DFT results

Formula  Symmetry  Case  observed  Method  Result
CdF2  Pnma, #62  ε_biax = +1% in the (010) plane  unstrained CdF2 (Fm-3m): density = 6.33 g/cm³ (298 K)  DFT-HSE06  unit-cell edge length a 5.906 Å; unit-cell parameter b 3.599 Å; c 7.122 Å; mass density 6.599 g cm⁻³; average nearest-neighbor distance 2.312 Å; min. F–1NN distance 2.310 Å
AgCu4NiSn2  Pmm2, #25  -  -  DFT-r2SCAN  unit-cell edge length a 4.343 Å; unit-cell parameter b 5.604 Å; c 4.803 Å; mass density 9.348 g cm⁻³; average nearest-neighbor distance 2.609 Å
ordered W0.5Mo0.5Te2  Amm2, #38  -  -  r2SCAN+rVV10  unit-cell edge length a 3.558 Å; unit-cell parameter b 14.54 Å; c 6.130 Å; mass density 8.274 g cm⁻³; average nearest-neighbor distance 2.723 Å
V3B2  P4/mbm  -0.8% biaxial strain in the (001) plane  unstrained V3B2 (D5a, P4/mbm): a = 5.76, c = 3.04 Å; unstrained V3B2 (tetragonal, P4/mbm): density = 5.75 g/cm³ (theoretical density)  DFT-r2SCAN  unit-cell edge length a 5.660 Å; c 3.024 Å; mass density 5.979 g cm⁻³; average nearest-neighbor distance 2.072 Å; min. B–1NN distance 1.775 Å; d_max from B to its first coordination shell 1.775 Å
ordered In0.5Ga0.5As  P3m1, #156  -  -  DFT-r2SCAN  unit-cell edge length a 4.150 Å; c 20.61 Å; mass density 5.421 g cm⁻³; average nearest-neighbor distance 2.523 Å; min. In–1NN distance 2.589 Å; d_max from In to its first coordination shell 2.649 Å
RuRh  P-3m1, #164  uniaxially strained by +2% along [11-20]  -  DFT-r2SCAN  unit-cell edge length a 2.710 Å; c 17.16 Å; mass density 12.26 g cm⁻³; average nearest-neighbor distance 2.636 Å; min. Ru–1NN distance 2.615 Å; d_max from Ru to its first coordination shell 2.762 Å
MgCdScN  P2/m  -  -  DFT-r2SCAN  unit-cell edge length a 5.768 Å; unit-cell parameter b 3.281 Å; c 7.851 Å; mass density 4.499 g cm⁻³; average nearest-neighbor distance 2.395 Å
SrIrNi  Imma, #74  uniaxially strained by +0.8% along [100]  -  DFT-r2SCAN  unit-cell edge length a 5.289 Å; unit-cell parameter b 5.358 Å; c 7.552 Å; mass density 10.51 g cm⁻³; average nearest-neighbor distance 2.806 Å; min. Ni–1NN distance 2.666 Å
gamma-Ni2SiO4  -  -  a = 8.043 Å (γ (spinel), 296 K, X-ray diffraction), density = 5.35 g/cm³ (spinel)  DFT-r2SCAN  unit-cell edge length a 8.043 Å; mass density 5.349 g cm⁻³; average nearest-neighbor distance 1.772 Å
wolframite-type FeVO4  P2/c, #13  -  a = 4.511, b = 5.527, c = 4.851 Å (on the paper's own axes); FeVO4 (P-1): density = 3650 kg/m³  DFT-r2SCAN  unit-cell edge length a 4.490 Å; unit-cell parameter b 5.510 Å; c 4.789 Å; mass density 4.787 g cm⁻³; average nearest-neighbor distance 1.810 Å; cell angle beta (conventional cell) 90.46 °
Ac2O3  P-3m1, #164  ε_biax = -1% in the (0001) plane  unstrained Ac2O3 (hexagonal, P-3m1): a = 4.08, c = 6.3 Å, density = 9.19 g/cm³ (293 K)  DFT-HSE06  unit-cell edge length a 4.036 Å; c 6.395 Å; mass density 9.242 g cm⁻³; average nearest-neighbor distance 2.511 Å; min. O–1NN distance 2.436 Å; d_max from O to its first coordination shell 2.814 Å
Ti3Ga  I4/mmm, #139  ε_biax = +1% in the (001) plane  -  DFT-r2SCAN  unit-cell edge length a 3.938 Å; c 8.472 Å; mass density 5.392 g cm⁻³; average nearest-neighbor distance 2.785 Å; min. Ti–1NN distance 2.785 Å; d_max from Ti to its first coordination shell 2.892 Å